- Ni4Cu3 [I4/mmm], +0.75% biaxial strain in the (001) plane: MACE-MPA-0 (machine-learned potential) V/N 11 Å3/atom
- Cu2InLaTe4 [P2/m, monoclinic]: PET-OMat-S (machine-learned potential) V/N 30 Å3/atom
- VNb3O6 [P6322, hexagonal]: DFT (r2SCAN) V/N 12 Å3/atom
- Co3PtPdNi7 [Fmmm]: DFT (PBEsol) V/N 11 Å3/atom
- TaZr2Te6 [C2/m, monoclinic]: r²SCAN+D3(BJ) V/N 29 Å3/atom
- Ni2AgCu5 [I4/mmm, tetragonal]: DFT (PBEsol) V/N 12 Å3/atom
- Ga5FeZr [P4/mmm, tetragonal]: PET-OMat-S (machine-learned potential) V/N 16 Å3/atom
- GaPdZrLi [P-43m, cubic]: DFT (r2SCAN) V/N 16 Å3/atom
- LaFBr2 [R3m, rhombohedral]: HSE06+D3 V/N 27 Å3/atom
- CrCsS2 [Immm, orthorhombic], spins ferromagnetic: DFT (PBEsol) V/N 27 Å3/atom
- Sn2GaAu2 [Cmc21, orthorhombic]: DFT (r2SCAN) V/N 24 Å3/atom
- CuPt4U [F-43m, cubic]: PET-OMat-S (machine-learned potential) V/N 17 Å3/atom
- NiAs-type BeTe [P63/mmc], at 5 GPa: DFT (PBEsol) V/N 18 Å3/atom
- MoSe2 [P21/m, monoclinic]: r²SCAN+D3(BJ) V/N 21 Å3/atom
- ZnSrC2O6 [R-3, rhombohedral]: DFT (r2SCAN) V/N 12 Å3/atom
- Y3RhAgPdGa3 [P-6], +1.5% uniaxial strain along [11-20]: hybrid DFT (HSE06) V/N 20 Å3/atom
- BaCrS2 [P4/nmm], spins parallel: DFT (PBEsol) V/N 23 Å3/atom
- BiGaInCoLa [P1, triclinic]: DFT (PBEsol) V/N 24 Å3/atom
- C10H4Br2N4S4 [P21/c, monoclinic]: r²SCAN+D3(BJ) V/N 15 Å3/atom; vs measured: volume = 15.41 Å³/atom (296 K, diffraction)
- Al3Ga3In2As8 [P3m1, trigonal], P3m1 order with 20% unlike pairs: DFT (r2SCAN) V/N 24 Å3/atom
- AlLa2Si [Amm2, orthorhombic], -3% biaxial strain in the (010) plane: DFT (r2SCAN) V/N 26 Å3/atom
- PbZn2SnS4 [Pmmm]: DFT (PBEsol) V/N 20 Å3/atom
- C9H9ClO3 [P21, monoclinic], at 1.5 GPa: r²SCAN+D3(BJ) V/N 9 Å3/atom; vs measured: C9H9ClO3 (P21) at ambient pressure: volume = 10.29 Å³/atom (122 K, diffraction)
- Ca2CdO3 [P-3m1]: DFT (r2SCAN) V/N 14 Å3/atom